According to DFT-r2SCAN, InVO4 (space group Cmcm) has a ΔHf of -2.31 eV atom⁻¹.
At the DFT-r2SCAN level, monoclinic Rh2AlAu3S6 (space group C2/m) shows a density ρ of 7.395 g/cc, a ⟨dNN⟩ of 2.317 Å, a unit-cell parameter a of 6.119 Å, a b of 10.61 Å, a c lattice constant of 7.332 Å and an angle between the a and c axes of the conventional cell of 106.4 °.
According to GFN1-xTB (tight binding), β-Si3N4 (space group P63/m) (shear strain of +2.25% between the [0001] and [11-20] directions) (remark: without LO-TO splitting) has a maximum zone-center phonon frequency (no LO-TO splitting) of 849 cm^-1. Experiment gives unstrained Si3N4 (beta, P63/m) a highest zone-centre phonon of 1045 cm⁻¹ (ceramic, 300 K, micro-Raman).
At the MEAM (force field) level, B2 FeCo (space group Pm-3m) (biaxially strained by +1.2% in the (110) plane) shows a lowest ω_opt(Γ) (< 0 if imaginary) of 264.5 cm^-1.